Computed values

| compound | symmetry | system | method | remark | result | observed |
|---|---|---|---|---|---|---|
| LiC | Immm, No. 71 | biaxially strained by +1% in the (010) plane | PBE | - | calculated smallest direct gap 3.644 eV | - |
| SiGe₅P₈ | Pm, No. 6 | - | HSE06 | - | calculated smallest direct gap 0.297 eV | - |
| AlB2-type MgB₂ | P6/mmm, No. 191 | - | SevenNet-0 (machine-learned potential) | - | elastic constant C44 36.02 GPa; Poisson's ratio (Hill average) 0.286; longitudinal speed of sound in a polycrystal 9.531 km/s; transverse speed of sound in a polycrystal 5.220 km/s; elastic Debye temperature 815.1 K | Poisson's ratio 0.183 (ceramic, resonant ultrasound spectroscopy), Debye temperature 920 K (calorimetric, effective value from 300 K specific heat) |
| RuCo₅Cu | P-6m2, No. 187 | [0001], [1-100] shear strain component = +1.2% | PBE | - | mean distance to the nearest neighbour 2.479 Å; shortest distance from Co to its first shell of neighbours 2.424 Å; longest distance from Co to its first shell of neighbours 2.596 Å | - |
| TaNb₇C₈ | P2/m, No. 10 | biaxially strained by +1% in the (001) plane | PBEsol | - | lattice constant a 5.505 Å; lattice constant b 3.174 Å; lattice constant c 10.36 Å; density 8.641 g/cm³; mean distance to the nearest neighbour 2.229 Å; shortest distance from Nb to its first shell of neighbours 2.231 Å | - |
| ZnInGaTe₄ | C2, No. 5 | - | PET-OMat-S (machine-learned potential) | without LO-TO splitting | highest zone-center phonon 198 cm-1 | - |
| Na6S5O | P3 | +2% uniaxial strain along [1-100] | WC | - | calculated smallest direct gap 1.098 eV | - |
| MgRuO3 | R-3 | - | PBE | - | magnetic moment 0.40 μB/atom | - |